Formula	Space group	Theory	Incompressibility [GPa]	observed
Ruddlesden-Popper Sr4Fe3O10	-	r2SCAN	145	-
Y5Ru2O12	C2/m	r2SCAN	167	-
CuRhSnS4	P4122	r2SCAN	97	-
CuBe2GaTe4	I-42m	r2SCAN	57	-
Y2CuGe4	Amm2	r2SCAN+rVV10	92	-
ZnInGaSe4	I-4	r2SCAN+rVV10	44	-
Ba2Ag2Sn	Immm	r2SCAN	38	-
Ho2Pt2Cd3	Cmmm	r2SCAN	78	-
K2NaInSb2	Cmce	r2SCAN+rVV10	23	-
Ca4Hf4O11	Pm	r2SCAN	148	-
Sc4SiS2	C2/m	r2SCAN	77	-
LiMn2(PO4)(P2O7)	C2	r2SCAN	73	-
Ca2RhZn6	R-3m	r2SCAN	75	-
Au2InGa2	P63/mmc	r2SCAN+rVV10	97	-
icosahedral boron arsenide (B6As)	-	r2SCAN+rVV10	193	bulk modulus = 150 GPa (powder, 300 K, synchrotron X-ray diffraction in a diamond anvil cell)
Y4NiMn3O12	P-1	r2SCAN+U	184	-
ordered Sc3.5In1.5N	I4/mmm	r2SCAN	93	-
La3Co4Si4	Immm	r2SCAN	93	-
AgAl5S8	F-43m	r2SCAN	92	-
Tl2SnTe5	I4/mcm	r2SCAN+rVV10	27	-
ScNi4Zn8	I4/mmm	r2SCAN	129	-
barium metatantalate (BaTa2O6)	P-31m	r2SCAN	97	-
BeZnSn2As4	I-42m	r2SCAN+rVV10	68	-
NaSrZrSbO6	F-43m	r2SCAN	174	-
scheelite-type silver perrhenate	-	r2SCAN	48	bulk modulus = 31 GPa
Li2BaSnTe4	I-42m	LDA	30	-
BaTl2Pb4	C2/m	r2SCAN	34	-
Fe3CoGa	R-3m	r2SCAN	168	-
Hf4NiAs	I422	r2SCAN	143	-
SbTe5	P2/m	r2SCAN+rVV10	44	-
ordered Fe3Ga0.5Al0.5	Cmmm	r2SCAN	172	-
Co2MnGe	Fm-3m	r2SCAN	213	-